## HfCs2O3 (P21/c, #14)
DD-RSH-CAM results
calculated band gap: 6.4 eV

## ScYLa2O6 (P-6m2, #187), under uniaxial strain of -3% in the [0001] direction
DFT (PBEsol) results
calculated band gap: 1.6 eV

## SnGeSe2 (Pm, #6), under uniaxial strain of -1.5% in the [010] direction
SCAN results
calculated band gap: 0.8 eV

## HgLi2SiS2Se2 (Fmm2, #42)
HSE06 hybrid DFT results
calculated band gap: 2.3 eV

## BiLuO4 (I41/a, #88)
DSH+SOC results
calculated band gap: 3.4 eV

## orthorhombic CuGeO3 (Pmma, #51), +3% shear, axes [001] and [100]
OFR2 results
calculated band gap: 0.3 eV
expt.: unstrained CuGeO3 (Pmma): optical gap = 3.5 eV (roughly, at an unstated temperature, from the absorption edge)

## HgCdAu4Br8 (Amm2, #38), lattice fixed to that of Ag4CdHgBr8
ωB97X results
calculated band gap: 6.7 eV

## NOCl (Pnma, #62)
HSE06+D3 results
calculated band gap: 2.7 eV

## WMoRuNi (Pmm2), +1.6% uniaxial strain along [010]
DFT (PBEsol) results
calculated band gap: 0.0 eV

## GaAl2ZnLa (I4mm, #107), lattice fixed to that of LaZnAl2Si
HSE03 results
calculated band gap: 0.0 eV

## Ga3Zn (P4/mmm, #123), under uniaxial strain of +1.5% in the [110] direction
r2SCAN+D3(BJ) results
calculated band gap: 0.0 eV

## Mg3PN3 (P63/mmc, #194), 6 GPa
HSE06 hybrid DFT results
calculated band gap: 0.0 eV

## CoSc2O (R-3m), -3% uniaxial strain along [0001], other dimensions held
HSE06 hybrid DFT results
calculated band gap: 0.0 eV

## Sn2LaKO6 (P4/mmm, #123), under uniaxial strain of -2.4% in the [100] direction
SCAN results
calculated band gap: 2.3 eV

## In2CuNaSe4 (Ama2, #40)
HSE06 hybrid DFT results
calculated band gap: 0.4 eV

## AlCoMg2 (P63/mmc, #194), lattice fixed to that of Mg2PtAl
OFR2 results
calculated band gap: 0.0 eV

## IrAuCs2Cl6 (Fm-3m, #225)
DFT-LDA results
calculated band gap: 0.0 eV

## Ni4Pt2Pd (C2/m, #12)
HSE06 hybrid DFT results
calculated band gap: 0.0 eV

## BaAl2TiO6 (P4/mmm), on the lattice of BaAl2HfO6
evGW0@r2SCAN results
calculated band gap: 1.5 eV

## Ti2C (P-3m1)
PBEsol+DMFT results
calculated band gap: 0.0 eV

## Pt2NiCo (P-6m2, #187)
DFT-LDA results
calculated band gap: 0.0 eV

## PF3 (Ama2), +0.75% biaxial strain in the (100) plane
PBEsol+D3 results
calculated band gap: 5.8 eV

## Sn3Ag2Au (P63/mmc, #194), lattice fixed to that of AuCu2Sn3
HSE06 hybrid DFT results
calculated band gap: 0.0 eV

## HgZn2Co3Zr3 (Amm2, #38)
PBEsol+DMFT results
calculated band gap: 0.0 eV